DFT results

DFT-r2SCAN run on Pd2RuSc4Zn (space group R-3m) finished: volume = 18 Å³/atom
MACE-MPA-0 (machine-learned potential) run on O4RuTl4 (space group C2/m) (remark: doubtful: it relaxed to a cell whose proportions differ from the given one's by over 8%) finished: ΔE_f = -0.7 eV atom⁻¹
DFT-PBEsol run on Ta5Fe (space group P4/mmm) finished: bulk modulus = 217 GPa
DFT-r2SCAN run on CuF4Pt (space group Immm), +1.5% [100] uniaxial strain finished: a = 2.953 Å, b-axis length = 6.971 Å, cell parameter along the c axis = 7.749 Å, theoretical density = 6.966 g/cm^3, average nearest-neighbour interatomic distance = 1.941 Å, min. Pt–1NN distance = 1.976 Å
DFT-PBEsol run on GdRbTe2 (space group R-3m) finished: frequency of the lowest Γ-point optical mode (negative values denote imaginary frequencies) = 63.96 cm⁻¹
MS-B86bl run on Al3Co2Mn (space group P4/mmm) finished: calculated VBM–CBM gap = 0.0 eV
DD-r²SCANH run on C6H2Cl2O4 (space group P21/c), -2% (001) biaxial strain finished: calculated VBM–CBM gap = 3.3 eV
DFT-r2SCAN run on Cd3Hg3SSe5 (space group P3m1) finished: Hill shear modulus = 14.04 GPa, modulus of elasticity (Hill average) = 38.63 GPa, elastic constant C11 = 71.84 GPa, elastic constant C12 = 45.62 GPa, elastic constant C13 = 37.58 GPa, elastic constant C33 = 82.68 GPa
DFT-HSE06 run on Ta3MoN2 (space group P-3m1), P-3m1 order with 12% unlike pairs finished: calculated VBM–CBM gap = 0.0 eV
MACE-MPA-0 (machine-learned potential) run on Pt6Mn5Al (space group C2/m) (remark: not the ground state) finished: bulk modulus = 157 GPa
DFT-PBEsol run on Zr2PtNiSi4 (space group Cmc21), Cmc21 order with 50% unlike pairs finished: ΔE_f = -0.6 eV atom⁻¹
DFT-r2SCAN run on CdS2Te2Zn3 (space group R3m) finished: calculated smallest direct gap = 0.260 eV
DFT-r2SCAN run on Cu3Ta (space group Fm-3m) finished: volume = 13 Å³/atom
DFT-HSE06 run on GaInS3 (space group P61) finished: calculated smallest direct gap = 3.271 eV; vs experiment: band gap = 2.73 eV (imaging spectroscopic ellipsometry)
DFT-PBEsol run on Cd2PbSSe2 (space group Cm) finished: frequency of the lowest Γ-point optical mode (negative values denote imaginary frequencies) = 23.04 cm⁻¹, ε_∞ (isotropic average) = 7.331, n_avg (long-wavelength limit, mean over directions) = 2.708
DFT-HSE06 run on CaCd3Se2Te2 (space group P3m1) finished: m_e* = 0.16 m₀